tetragonal Be$_{12}$Hf (No. 139); PET-OMat-S (machine-learned potential); volume per atom: 9.0 A^3/atom
trigonal AlAsPSb (No. 156); PBEsol; volume per atom: 26.7 A^3/atom
orthorhombic ordered PbZr$_{0.5}$Ti$_{0.5}$O$_3$ (No. 38); PBEsol; volume per atom: 13.6 A^3/atom
tetragonal ordered PbS$_{0.2}$Te$_{0.8}$ (No. 139); PET-OMat-S (machine-learned potential); volume per atom: 33.8 A^3/atom
rock-salt GeS (No. 225); PBEsol; volume per atom: 18.9 A^3/atom [measured: GeS (Pnma): volume = 20.48 Å³/atom (diffraction)]
Ag, at 3 gigapascals; PET-MAD-S 1.6 (machine-learned potential); volume per atom: 16.9 A^3/atom [measured: Ag (Fm-3m) at ambient pressure: volume = 17.06 Å³/atom (diffraction)]
monoclinic HfN$_3$Zr$_2$ (No. 11), under uniaxial strain of +1% in the [100] direction; PET-OMat-S (machine-learned potential); volume per atom: 12.0 A^3/atom
TiTaNbC3 (P3m1); PBE; volume per atom: 10.9 A^3/atom
tetragonal Al$_6$NbW (No. 123); PBEsol; volume per atom: 15.3 A^3/atom
bcc Ti; PBE; volume per atom: 17.3 A^3/atom [measured: volume = 17.68 Å³/atom (298 K, diffraction)]
FeSi-type OsSi (No. 198); optB88-vdW; volume per atom: 14.1 A^3/atom [measured: volume = 13.22 Å³/atom (diffraction)]
hexagonal CrMoN$_2$ (No. 194); CHGNet 0.3.0 (machine-learned potential); volume per atom: 9.1 A^3/atom